Y₂Sc₃N₅ (Immm, orthorhombic) | DFT-r2SCAN | formation energy per atom: -2.09 eV per atom
HZO (P2₁/m, monoclinic) | DFT-PBE | formation energy per atom: -3.42 eV per atom
Mg₃BeO₄ (Cm, monoclinic) | MACE-MPA-0 (machine-learned potential) | formation energy per atom: -2.69 eV per atom
Sc₄InAl₂GaN₈ (P2/m, monoclinic) | DFT-r2SCAN | formation energy per atom: -1.34 eV per atom
MnP-type PtGe (Pnma) | DFT-PBEsol | formation energy per atom: -0.51 eV per atom [observed: formation enthalpy -91 kJ/mol, or -0.47 eV per atom (by direct synthesis calorimetry)]
TiNiCd (P-62m, hexagonal) | DFT-r2SCAN (remark: doubtful: it relaxed to a cell whose proportions differ from the given one's by over 8%) | formation energy per atom: -0.07 eV per atom
Pb₂Bi₂Fe₂ZrTiO₁₂ (C2, monoclinic) | BLYP (remark: not the ground state; doubtful: it includes the strain energy of another functional's geometry) | formation energy per atom: -1.84 eV per atom
Cu₃In₂AlO₆ (C2/m, monoclinic) | DFT-PBEsol | formation energy per atom: -1.46 eV per atom
In₄Te₂SeS, nanosheet | DFT-PBE | formation energy per atom: -0.42 eV per atom
3R-MoS2 (R3m), sheet, 1 layer | vdW-DF-cx (remark: doubtful: it includes the strain energy of another functional's geometry) | formation energy per atom: -1.00 eV per atom
SnGeSi4O12 (C2) | SevenNet-0 (machine-learned potential) | formation energy per atom: -2.38 eV per atom
orthorhombic MgSiN2 (Pna21) | DFT-PBE | formation energy per atom: -1.19 eV per atom
ScInAl₄N₆ (Cm, monoclinic) | DFT-PBEsol (remark: doubtful: it includes the strain energy of another functional's geometry) | formation energy per atom: -1.28 eV per atom
Ga5Sb2P2As (Pm) | revPBE (remark: doubtful: it includes the strain energy of another functional's geometry) | formation energy per atom: -0.23 eV per atom
Bi2SeSI2 (Pmc21) | PET-MAD-S 1.6 (machine-learned potential) | formation energy per atom: -0.58 eV per atom
CoAl₇ (C2/m, monoclinic) | PET-OMat-S (machine-learned potential) | formation energy per atom: -0.08 eV per atom